First-principles data

Ta2O5 (space group C2/m), at 12 GPa by MS2 -> volume per atom 13 Å³/atom [measured: Ta2O5 (Pmmm) at ambient pressure: volume = 12.73 Å³/atom (diffraction)]
MgRhAgGa (space group F-43m) by hybrid DFT (HSE06) -> density of states N(E) averaged over approximately EF ± 0.2 eV 0.372 states/eV per atom, mean Fermi speed 8.994 10⁵ m/s, modulus of rigidity (Hill average) 28.26 GPa, E_VRH 78.71 GPa, single-crystal elastic constant C11 132.6 GPa, single-crystal elastic constant C12 117.0 GPa
Cd4SSe2Te (space group P-4m2) by PET-OMAD-S (machine-learned potential) -> ΔHf -0.5 eV atom⁻¹
ordered In0.2Ga0.8As (space group Imm2) by DFT (PBEsol) -> volume per atom 24 Å³/atom